Calculated properties

With HSE06@PBE, we obtain for ordered Ga₀.₅Al₀.₅N [#156] (+2.4% biaxial strain in the (0001) plane, other dimensions held) a calculated bandgap of 3.8 eV.

Calculations on Pt₂Cu₃ [#164] with r2SCAN yield a bulk modulus of 160 GPa.

With GFN1-xTB (tight binding), we obtain for BN [P-6m2] (+0.75% shear strain between [1-100] and [0001]) a calculated minimum direct band gap of 3.972 eV. Measurements on BN (hexagonal (layered), P63/mmc) find a smallest direct gap of 6.42 eV (film, 300 K, photocurrent excitation spectroscopy).

With PBEsol, we obtain for AgInSe₂ [#129] (-3% biaxial strain in the (001) plane) a relative change in the (001) interplanar spacing of 8.143 %.

Calculations on Ga₃PAs₂ [#186] (+1.6% biaxial strain in the (10-10) plane) with PET-MAD-S 1.6 (machine-learned potential) yield a cell volume per atom of 22 Å^3/atom.

Calculations on LiCuCl₂ [#123] with PET-MAD-S 1.6 (machine-learned potential) yield a Voigt–Reuss–Hill shear modulus of 17.33 GPa, an isotropic Young's modulus in the Voigt–Reuss–Hill (VRH) scheme of 46.70 GPa, an elastic constant C11 of 75.95 GPa, an elastic constant C12 of 41.65 GPa, an elastic constant C13 of 39.22 GPa and an elastic constant C33 of 68.72 GPa.

Calculations on HfTi₂NbSi₈ [#38] with PBE yield an average DOS within approximately ±0.4 eV of the Fermi level of 0.350 states/eV per atom.

With PBEsol, we obtain for Ba2HfRuO6 [Fm-3m] a magnetization M of 0.2 μB per atom.

Calculations on a sheet of VSnS₄ with WC yield an average DOS within approximately ±0.2 eV of the Fermi level of 0.434 states/eV per atom, a near-EF spin polarization of 54.15 % and a highest spin moment of any atom of 0.683 μB.

Calculations on TaVS₅ [#107] (at 3 GPa) with PBEsol yield a cell volume per atom of 29 Å^3/atom.

Calculations on ordered PtGe₀.₅Si₀.₅ [#31] (+1.2% shear strain between [001] and [100]) with PBEsol yield a mean nearest-neighbour distance of 2.461 Å, a shortest Pt–neighbor distance in the first coordination shell of 2.424 Å and a maximum distance from Pt to its first-shell neighbors of 3.053 Å.

Calculations on ordered In₀.₅Al₀.₅P [#156] with PBEsol yield a directionally averaged hole effective mass (harmonic mean) of 0.275 m_0.

Calculations on SrMn₂ZrO₆ [#123] (at 12 GPa) with AM05 yield an average DOS within approximately ±0.2 eV of the Fermi level of 0.391 states/eV per atom, a near-EF spin polarization of -45.36 % and a highest spin moment of any atom of 2.206 μB.

With r2SCAN+rVV10, we obtain for ordered WS₀.₇₅SeTe₀.₂₅ [#8] (remark: doubtful) a conduction-band effective mass of 0.45 m_0.

With PET-OMat-S (machine-learned potential), we obtain for RuNiCu₂Al₄ [#47] a Voigt–Reuss–Hill shear modulus of 67.18 GPa, an isotropic Young's modulus in the Voigt–Reuss–Hill (VRH) scheme of 175.1 GPa, a ν (Hill average) of 0.303, a longitudinal sound speed in the polycrystalline material of 6.140 km/s, a transverse wave speed cT in a polycrystalline solid of 3.265 km/s and an elastic-constant Debye temperature TD of 461.9 K.

Calculations on a sheet of PbSe (+1.2% biaxial strain in its plane) with LAK yield an electron affinity of 2.8 eV.

With LDA, we obtain for GeF₄ [#139] (remark: doubtful: it relaxed to a cell whose proportions differ from the given one's by over 8%) a cell volume per atom of 11 Å^3/atom. Experiment gives GeF4 (I-43m) a volume of 16.50 Å³/atom (diffraction).

Calculations on B4N3P [Amm2] with r2SCAN yield a cell volume per atom of 7 Å^3/atom.

Calculations on MgGeN2 [P3m1] with HSE03 yield a calculated minimum direct band gap of 1.004 eV. Experiment gives MgGeN2 (Pna21) a band gap of 4.28 eV (film, optical transmittance).

With RPBE, we obtain for a sheet of ordered ZrNCl₀.₅Br₀.₅ (remark: doubtful) an IP of 6.7 eV.

Calculations on SnSi₂Ge₃ [#8] (Imm2 order) with r2SCAN yield a ρ of 4.632 g/cm³ and a mean nearest-neighbour distance of 2.432 Å.

With PBE, we obtain for Cu₂Al₂SbPCl₂ [#5] (+1.6% biaxial strain in the (100) plane) a maximum distance from Cu to its first-shell neighbors of 2.206 Å and a relative change in the (100) interplanar spacing of -1.704 %.

Calculations on Cs₂O [#166] (+1.5% uniaxial strain along [1-100]) with PBE yield a strain energy of 0.364 meV/atom and a uniaxial stress σ (positive in tension) of 0.233 GPa.

With PBEsol, we obtain for Al₂BP₃ [#20] (C2 order) a ρ of 2.564 g/cm³, a mean nearest-neighbour distance of 2.122 Å, a unit cell dimension a of 5.231 Å, a unit-cell parameter b of 15.24 Å and a lattice parameter c of 5.124 Å.

Calculations on Ga₃Nb₃N₈ [#6] (+1% biaxial strain in the (100) plane) with PBE yield a unit cell dimension a of 8.121 Å, a unit-cell parameter b of 3.381 Å, a lattice parameter c of 8.326 Å, a ρ of 4.913 g/cm³, a mean nearest-neighbour distance of 1.939 Å and a shortest Ga–neighbor distance in the first coordination shell of 1.913 Å.

Calculations on FeB [#62] (+1.2% uniaxial strain along [010]) with PBEsol yield a magnetization M of 0.5 μB per atom. Experimentally, unstrained FeB (Pnma) has a saturation moment per atom of 0.549 μB (powder, magnetometry).

Calculations on a sheet of SnPbSSe (+1.5% biaxial strain in its plane) with HSE06@PBE (remark: doubtful) yield an IP of 5.0 eV.

Calculations on Na₂CuClBr₂ [#156] with PBE yield a conduction-band effective mass of 0.31 m_0.

With LDA, we obtain for GaS [#225] a bulk modulus of 78 GPa. In experiments on GaS (P63/mmc), the bulk modulus is 37 GPa.

With revPBE, we obtain for hcp Mo an average DOS within approximately ±0.2 eV of the Fermi level of 1.335 states/eV per atom, a mean Fermi speed of 5.025 10⁵ m/s and a structural energy difference ΔE relative to the bcc phase of 444.6 meV/atom.

With PBEsol, we obtain for La₄Y₂O₉ [#146] (+0.5% biaxial strain in the (0001) plane) a strain energy of 0.559 meV/atom and a mean biaxial stress (tension positive) of 1.234 GPa.

Calculations on AuBi₃ [#221] with PBEsol yield a formation energy per atom of 0.2 eV atom⁻¹.